DFT results

GGA-PBE gives the Zn₂ZrHf(110) surface (P4mm, tetragonal) (4.3 Å thin film) a density of states within about 0.2 eV of the Fermi level of 1.241 states/eV per atom.
PET-OMAD-S+D3(BJ) (machine-learned potential) predicts that aluminium nitride (Fm3̄m, cubic) has a bulk modulus of 266 GPa. Measurements on AlN (Fm-3m) find a bulk modulus of 295 GPa (powder, diamond anvil cell equation of state).
GGA-PBEsol gives ZrGe₂Si₃O₁₂ (P1, triclinic) a mean electronic relative permittivity of 2.868 and a long-wavelength refractive index (mean over directions) of 1.693.
r²SCAN gives the (0001) surface of α-quartz GeO2 (P3221) (11.4 Å film) an ionization energy of 8.7 eV.
GGA-PBE predicts that the GeSiO₄(001) surface (P2₁, monoclinic) (7.0 Å thin film) (remark: doubtful: it includes the strain energy of another functional's geometry) has a surface energy of 1.5 J/m².
RPBE gives hcp Zn (P63/mmc) a volume of 16 Å³ per atom. As measured, it has a volume of 15.21 Å³/atom (diffraction).
r2SCAN+rVV10 predicts that a nanosheet of PtSnS₄ (P2/m, monoclinic) (1L) has a calculated smallest direct gap of 1.969 eV.
r2SCAN+D3(BJ) predicts that a nanosheet of MoWTe₄ (Cm, monoclinic) (1L) has an ionization energy of 4.9 eV.
GGA-PBEsol predicts that the magnesium metasilicate(100) surface (C2/m, monoclinic) (18.8 Å thin film) has an ionization energy of 7.7 eV.
LDA gives W substituting for Mo in NbMoN2 (P-6m2) (1 in 9) a density of states within about 0.4 eV of the Fermi level of 0.559 states/eV per atom.
r2SCAN+rVV10 gives MoSTe (P3m1, trigonal) (remark: doubtful: it includes the strain energy of another functional's geometry) a formation energy of -0.6 eV per atom.
PBE+D3(BJ) gives neutral antisite W on the Mo sublattice (site 2 of 2) in Mo₂WNbS₈ (P3m1, trigonal) (supercell of 36 atoms) (remark: doubtful) a density of states within about 0.4 eV of the Fermi level of 0.187 states/eV per atom.
rigid-ion Morse (force field) gives the anatase titanium(IV) oxide(110) surface (I4₁/amd, tetragonal) (5.3 Å thin film) a surface energy of 2.0 J/m². Experiment gives TiO2 (anatase, I41/amd) a mean surface energy of 0.7 J/m².
GGA-PBEsol gives NbTaP₂ (Pc, monoclinic) a formation energy of -1.1 eV per atom.
r2SCAN+D3(BJ) gives a sheet of WS3 (P4/ncc) (2 layers) a mean distance to the nearest neighbour of 2.192 Å, a height between the outermost atoms of 11.26 Å and a mean spacing of the layers of 5.760 Å.
GGA-PBE predicts that HfZr2Ni3Sn3 (Imm2) has a formation energy of -0.7 eV per atom.